Simulation summary

With HSE06, we obtain for BaLaGaO₄ (P2₁2₁2₁) (temperature: 300) a κ_L along c at 300 K (HSE06, phonon BTE) of 1.80 W/(m·K).
Calculations on NbBO4 (I41/amd) (temperature: 300) with HSE06 yield a κ_L along c at 300 K (HSE06, phonon BTE) of 49.45 W/(m·K).
Calculations on LiCaN (Pna2₁) (temperature: 300) with HSE06 yield a κ_L along c at 300 K (HSE06, phonon BTE) of 2.47 W/(m·K).
Calculations on InAlF₆ (P312) (temperature: 300) with HSE06 yield a κ_L along c at 300 K (HSE06, phonon BTE) of 13.91 W/(m·K).
Calculations on MgBe2O3 (Imm2) (temperature: 300) with HSE06 yield a κ_L along c at 300 K (HSE06, phonon BTE) of 39.31 W/(m·K).
With HSE06, we obtain for NaCaWReO₈ (I4̄) (temperature: 300) a κ_L along c at 300 K (HSE06, phonon BTE) of 1.07 W/(m·K).
With HSE06, we obtain for Mg₂Ge₃O₈ (C2/m) (temperature: 300) a κ_L along c at 300 K (HSE06, phonon BTE) of 24.02 W/(m·K).
Calculations on ZnAlON (R3m) (temperature: 300, grain: 20) with HSE06 yield a κ_L along c at 300 K (HSE06, phonon BTE) of 44.16 W/(m·K).
With HSE06, we obtain for PbTa₂O₆ (Pnma) (temperature: 300) a κ_L along c at 300 K (HSE06, phonon BTE) of 1.44 W/(m·K).
With HSE06, we obtain for wurtzite AlSb (P63mc) (temperature: 300) a κ_L along c at 300 K (HSE06, phonon BTE) of 47.25 W/(m·K). Measurements on AlSb (cubic, F-43m) find a thermal conductivity of 0.57 W/(cm K), or 57 W/(m K) (300 K).
With HSE06, we obtain for PtSn₂O₆ (P4₂/mnm) (temperature: 300) a κ_L along c at 300 K (HSE06, phonon BTE) of 54.20 W/(m·K).
With HSE06, we obtain for KAuS (Ccc2) (temperature: 300) a κ_L along c at 300 K (HSE06, phonon BTE) of 0.74 W/(m·K).
Calculations on BaPt₂S₃ (P4₁2₁2) (temperature: 300) with HSE06 yield a κ_L along c at 300 K (HSE06, phonon BTE) of 0.98 W/(m·K).
With HSE06, we obtain for PbCu2O2 (C2/c) (temperature: 300) a κ_L along c at 300 K (HSE06, phonon BTE) of 3.07 W/(m·K).
With HSE06, we obtain for BaLa3LuSi3O13 (P63) (temperature: 300) a κ_L along c at 300 K (HSE06, phonon BTE) of 2.35 W/(m·K).
Calculations on ZnGeN₂ (I4̄2d) (temperature: 300) with HSE06 yield a κ_L along c at 300 K (HSE06, phonon BTE) of 70.64 W/(m·K).
Calculations on NbFeSb (F-43m) (temperature: 300) with HSE06 yield a κ_L along c at 300 K (HSE06, phonon BTE) of 33.18 W/(m·K). As measured, it has a thermal conductivity of 14 W/(m K) (polycrystal, 295 K, laser flash).
Calculations on Li₂CuTaSe₄ (P4̄2m) (temperature: 300) with HSE06 yield a κ_L along c at 300 K (HSE06, phonon BTE) of 6.68 W/(m·K).
With HSE06, we obtain for Ag2PdPtS4 (C2/m) (temperature: 300) a κ_L along c at 300 K (HSE06, phonon BTE) of 8.40 W/(m·K).
With HSE06, we obtain for CaGe(BO3)2 (R-3) (temperature: 300) a κ_L along c at 300 K (HSE06, phonon BTE) of 8.33 W/(m·K).
With HSE06, we obtain for PtSiS (P213) (temperature: 300) a κ_L along c at 300 K (HSE06, phonon BTE) of 47.19 W/(m·K).
With HSE06, we obtain for HfSnO₄ (Cmmm) (temperature: 300, grain: 20) a κ_L along c at 300 K (HSE06, phonon BTE) of 47.85 W/(m·K).
With HSE06, we obtain for InGa₄N₅ (I4̄) (temperature: 300) a κ_L along c at 300 K (HSE06, phonon BTE) of 83.08 W/(m·K). Measurements on InGa4N5 (alloy, P63mc) find a thermal conductivity of 4.7 W/(m K) (film, doped, 125 nm, along c, 295 K, time-domain thermoreflectance).
Calculations on MgGa₂SiN₄ (Pmn2₁) (temperature: 300) with HSE06 yield a κ_L along c at 300 K (HSE06, phonon BTE) of 76.83 W/(m·K).